crystal & space group & case & method & remark & result & experimental value \\
\hline
H$_5$IO$_3$ & Pc & - & r2SCAN+D4 & - & formation enthalpy -0.86 eV per atom & - \\
TiReMn & P$\bar{3}$m1 & - & r²SCAN & - & mean absorption cross section per unit volume of a small sphere in water at wavelengths from 700 to 1350 nm 2.0 μm² per μm³; mean absorption cross section per unit volume of a small sphere in water at wavelengths from 400 to 700 nm 7.4 μm² per μm³ & - \\
Li$_4$SeBr$_2$ & R3m & - & r2SCAN, of the electrons alone & - & birefringence δ 0.005; index of refraction (n) 1.812 & - \\
LuInGa2O6 & P31m & - & r²SCAN & - & electron density-of-states effective mass 0.29 m_e; effective electron mass m$_n$* in the direction of lowest mass 0.30 m_e; heaviest principal electron mass 0.30 m_e; CB to CB+1 separation ΔE at the CBM k-point 1.89 eV; DOS effective mass m$_d$* for holes 4.48 m_e; smallest principal effective mass of holes 4.39 m_e & - \\
LiClO4 & Pnma & - & HSE06 & - & volume per atom 12.3 Å³ per atom & volume = 11.91 Å³/atom (173 K, diffraction) \\
wurtzite-derived Mg$_2$SbN$_3$ & - & - & an optimally tuned hybrid (PBE-based, with a spin-orbit correction) & - & calculated E$_g$,dir − E$_g$,fund (OT hybrid functional) 0.00 eV & - \\
Li3MgCd2P3 & Imm2 & - & PBEsol & - & mass density 3.70 g cm⁻³ & - \\
delafossite YCuO$_2$ & R$\bar{3}$m & - & r²SCAN & - & mass density 5.00 g cm⁻³; energy above the lowest-energy combination of other phases 21 meV per atom; energy of cohesion 6.02 eV per atom & - \\
SnICl & Pca2$_1$ & - & rev-vdW-DF2 & - & mass density 4.85 g cm⁻³; energy above the lowest-energy combination of other phases 23 meV per atom & - \\
PbSn2GeS4 & Pmc21 & - & r²SCAN & - & CBM effective mass 0.42 m_e & - \\
Ca$_3$AsP & R$\bar{3}$ & start: r²SCAN & GW (G0W0 from r2SCAN) & - & calculated bandgap 2.39 eV & - \\
Ge3Si2O(PO4)6 & P-31c & - & r²SCAN & - & mass density 3.14 g cm⁻³; energy above the lowest-energy combination of other phases 0 meV per atom; energy of cohesion 5.45 eV per atom & - \\
RuBi4I2 & I4/m & - & r2SCAN+rVV10 & - & calculated lowest direct bandgap 0.67 eV & - \\
CrTiO$_3$ & Pna2$_1$ & - & r2SCAN+U & - & volume per atom 9.9 Å³ per atom & - \\
IrSnAs & P2$_1$/c & - & HSE06 & - & calculated bandgap 0.16 eV & - \\
InSeF & C2/m & - & r2SCAN+rVV10 & - & formation enthalpy -1.60 eV per atom & - \\
HfTa$_2$H$_4$ & I4$_1$/a & - & r2SCAN+rVV10 & - & formation enthalpy -0.32 eV per atom & - \\
L12 HfAl$_3$ & - & - & PBEsol & - & electrical resistivity at 300 K 7.7 micro-ohm cm & HfAl3 (I4/mmm): resistivity = 16.8 μΩ cm (293 K) \\
NaAlSiO4 & Pca21 & - & r2SCAN+rVV10 & without LO-TO splitting & highest phonon wavenumber at q = 0 (without LO–TO splitting) 1076 cm^-1 & - \\
Sm$_3$NbO$_7$ & Amm2 & - & r²SCAN & - & hydrostatic piezoelectric charge coefficient 10.3 pC/N; algebraically smallest principal piezoelectric strain constant under a polar-axis field -6.6 pC/N; highest piezoelectric charge constant in shear 19.5 pC/N; maximum thickness-shear mode (TSM) coupling k² 9.4 % & - \\
Ba$_2$ZnTeO$_6$ & Fm$\bar{3}$m & - & HSE06 & - & volume per atom 13.5 Å³ per atom & - \\
Zn2PCl & Pmc21 & - & DD-r2SCANH with spin-orbit coupling & - & calculated bandgap 3.55 eV & - \\
Li$_2$PtAu & I4/mmm & - & r2SCAN+rVV10, from the Fermi surface & - & mean intraband plasma frequency 7.41 eV & - \\
Sr$_2$MgMoO$_6$ & I4/m & - & DD-r2SCANH with spin-orbit coupling & - & calculated bandgap 4.34 eV & band gap = 2.7 eV (powder, diffuse reflectance) \\